{"formula": "MgAl2GeN4", "sg": "I-42m", "xc": "DFT-r2SCAN", "density [g/cm³]": 3.89, "energy above competing phases [meV/atom]": 38, "cohesive energy [eV/atom]": 5.14}
{"formula": "Ti4Cr2Ge5", "sg": "Ibam", "xc": "DFT-PBEsol", "shear modulus [GPa]": 106, "Young's modulus [GPa]": 262}
{"formula": "Ti3Zn2O", "sg": "P4132", "case": "(221)-oriented surface", "xc": "DFT-r2SCAN", "surface energy [J/m2]": 1.9}
{"formula": "BaYSi4N7", "sg": "P63mc", "xc": "DFT-HSE06", "calculated band gap [eV]": 4.2, "expt.": "optical gap 4.9 eV (for creating an exciton, at an unstated temperature, by diffuse reflectance)"}
{"formula": "RbNaZn3O4", "sg": "Cm", "xc": "DFT-r2SCAN", "volume [Å³/atom]": 14}
{"formula": "Fe11Si5", "sg": "Pm-3m", "xc": "DFT-r2SCAN", "shear modulus [GPa]": 106, "Young's modulus [GPa]": 276}
{"formula": "FeCoB", "sg": "Fmmm", "case": "(100) surface", "xc": "DFT-r2SCAN", "work function [eV]": 5.0}
{"formula": "Ba3SnRuO7", "sg": "Cmcm", "xc": "PBEsol+DMFT at 600 K, paramagnetic", "instantaneous local moment by DMFT [μB]": 2.065, "lasting local moment by DMFT [μB]": 1.72, "paramagnet's gap by DMFT [eV]": 0.6}